Simulation summary

compound; space group; case; method; calculated bandgap [eV]; observed
L12 Mg3In; Pm-3m; -; WC; 0.00; band gap = 0 eV (AuCu3 type, a metal, no gap)
tetragonal BiRb; P4/mmm; -; GGA-PBE; 0.00; -
wurtzite boron nitride; -; -; GW (G₀W₀@PBE); 6.82; BN (hexagonal, P63/mmc): band gap = 5.97 eV (single crystal)
monoclinic ordered In0.75Sc0.25N; Pm; -; GGA-PBEsol; 0.71; -
trigonal NaAu2ClBr2; P3m1; at 2 GPa; GGA-PBE; 0.00; -
rock-salt lithium hydride; -; -3% uniaxial strain along [110]; HSE06@PBE; 3.72; -
orthorhombic Al3GaB4N8; Pmm2; -; HSE06@PBE; 3.71; -
cassiterite (tin dioxide); -; -; PBE0@PBE; 3.40; band gap = 3.6 eV (n-type)
BC8 carbon; -; -; GW (G₀W₀@PBE); 3.53; C (diamond, Fd-3m): band gap = 5.47 eV (300 K)
trigonal WSSe; P-3m1; +0.75% uniaxial strain along [11-20]; B3LYP; 1.71; WSSe (P3m1): optical gap = 1.84 eV (film, 1 layer, photoluminescence band centre)
trigonal ordered Mg0.25Cd0.75O; P3m1; -; HSE06@PBE; 1.41; -
tetragonal ordered Ge0.5Si0.5O2; I-4; -; HSE; 6.51; -